Calculated properties

rhombohedral Rb2Te (R-3) | r2SCAN+rVV10 | density: 2.77 g/cm³ | energy above competing phases: 130 meV/atom | cohesive energy: 2.46 eV/atom; vs expt.: Rb2Te (phase not stated): density 3.62 g/cm³ (pycnometric)
cubic Co5Si4Ti4 (P-43m) | DFT (r2SCAN) | largest atomic moment: 1.19 μB | magnetisation: 0.17 T | size of the spin polarisation at Fermi level: 24 % | lead of parallel spins over the best other order: 97 meV per magnetic atom
Ba2PdO3 (Immm) | r2SCAN+rVV10 | volume: 17.2 Å³/atom; vs expt.: volume 17.39 Å³/atom (diffraction)
tetragonal CuLaMnSi2 (I-4m2) | DFT (r2SCAN) | energy of formation: -0.60 eV/atom
hexagonal Al2Pt6Si (P-62m) | DFT (r2SCAN) | net moment: 0.00 μB/atom
Li3SbO4 (Cmmm) | DFT (r2SCAN) | volume: 9.4 Å³/atom; vs expt.: Li3SbO4 (P2/c): volume 9.49 Å³/atom (293 K, diffraction)
Cs2CdBr4 (Ama2) | hybrid DFT (HSE06) | calculated band gap: 4.73 eV
tetragonal Ca4GdMg4 (I4/mmm) | DFT (PBE) | density: 2.41 g/cm³ | energy above competing phases: 8 meV/atom | cohesive energy: 2.00 eV/atom | states at Fermi level: 0.99 per eV per atom
double perovskite Ba2CaMoO6 | r2SCAN+rVV10 | energy of formation: -3.02 eV/atom
cubic P (I-43d) | r2SCAN+rVV10 | density: 3.07 g/cm³ | energy above competing phases: 508 meV/atom | cohesive energy: 3.04 eV/atom | states at Fermi level: 0.60 per eV per atom; vs expt.: P (white (cubic), I-43m): density 1.82 g/cm³; P (white, I-43m): cohesive energy 75 kcal/mol (atomisation enthalpy at 300 K)
cubic BaO3Tc (Pm-3m) | hybrid DFT (HSE06) | energy of formation: -2.26 eV/atom
Li9Mn2N4H (I4/m) | the learned potential PET-OMATPES, at its own relaxed structure and not DFT's | volume in a learned potential, at its own relaxed structure: 9.51 Å³ per atom | formation energy in a learned potential, at its own relaxed structures: -0.436 eV per atom | energy above rivals in a learned potential, at its own relaxed structures: 148 meV per atom
orthorhombic Co2Fe3Y (Cmmm), double counting: fixed, kelvin: 600 | PBEsol+DMFT at 600 K with a fixed double counting | magnetic ions' share of the states at the poorer edge of the gap by DMFT, taken as 0 if there is no gap or a wide band sets it: 0.0 %
trigonal Al3LiN2O2 (P-3m1) | DFT (r2SCAN) | net moment: 0.00 μB/atom
NaLu2PS2 (P-3m1) | DFT (r2SCAN) | density: 6.03 g/cm³ | energy above competing phases: 8 meV/atom | cohesive energy: 5.17 eV/atom
orthorhombic LiNi3O4 (Cmmm) | r2SCAN+U | calculated band gap: 0.00 eV